Calculated properties

PBE run on MgSiN2 in R3m finished: lattice parameter a = 3.098 angstrom, c lattice constant = 15.98 angstrom
PBEsol run on SnPI in Cm finished: lattice parameter a = 13.10 angstrom, b = 7.762 angstrom, c lattice constant = 9.119 angstrom, ρ_calc = 5.055 g/cc, mean nearest-neighbour distance = 2.696 angstrom, lattice angle β of the conventional cell = 128.4 °
PBE run on Pt3Fe in #123, Mn_Pt center (site 1 of 2), 1/24 substitution finished: lattice parameter a = 3.915 angstrom, c lattice constant = 3.878 angstrom, mean dopant–neighbour distance over the 12 closest atoms = 2.738 angstrom, volumetric strain based on volume per atom = -0.335 %
PBE run on rhombohedral BaTiO3 finished: lattice parameter a = 5.727 angstrom, c lattice constant = 7.070 angstrom, ρ_calc = 5.786 g/cc, mean nearest-neighbour distance = 2.052 angstrom, mean interatomic distance between barium and its 12 nearest neighbouring atoms = 2.874 angstrom; vs measured: a = 5.657, c = 6.957 Å (diffraction); BaTiO3 (tetragonal, P4mm): density 6.01 g/cm³ (single crystal)